Compound, Symmetry, System, experiment, Method, Remark, Result
simple cubic arsenic, -, -, "As (R-3m): volume 21.52 Å³/atom (299 K, diffraction)", PET-OMAD-S (machine-learned potential), -, volume 19.6 Å³/atom
Zr2W3Cr, R-3m, -, -, hybrid DFT (HSE06), -, density of states within about 0.2 eV of the Fermi level 0.332 states/eV per atom
VRuCrPt, Pmmm, -, -, MACE-MPA-0 (machine-learned potential), -, lowest optical phonon at the zone centre (negative if imaginary) 66.98 cm⁻¹
Fe8Ag, I4/mmm, "-3.6% biaxial strain in the (001) plane, other dimensions held", -, DFT (r2SCAN), -, magnetic moment 2.32 μB/atom
InSc4N5, R-3m, -, -, DFT (r2SCAN), -, hole mass (harmonic mean over directions) 0.400 m_e
Hg4P6N12S, I-43m, -, -, DFT (r2SCAN), -, volume 13.5 Å³/atom
Mo2TaV3C4, P-3m1, -, -, DFT (r2SCAN), -, density of states within about 0.2 eV of the Fermi level 0.526 states/eV per atom
Mn3As, P6322, -, -, WC, not the ground state, magnetic moment 1.50 μB/atom
V3Mo2Cr4, P-3m1, at 10 GPa, -, DFT (r2SCAN), -, lattice constant a 4.119 Å; lattice constant c 7.599 Å; density 8.220 g/cm³; mean distance to the nearest neighbour 2.489 Å; shortest distance from Mo to its first shell of neighbours 2.516 Å; longest distance from Mo to its first shell of neighbours 2.906 Å
Au4AgIn, Cmmm, -, -, HISS, "doubtful: the k-mesh, or the interpolation on it, may be too coarse", density of states within about 0.2 eV of the Fermi level 0.238 states/eV per atom
In2Au4SbP, I4/mmm, -, -, AM05, -, formation energy 0.12 eV/atom
Na5PO4Te, P4/nmm, -, -, MACE-MPA-0 (machine-learned potential), without LO-TO splitting, highest zone-center phonon 1020 cm-1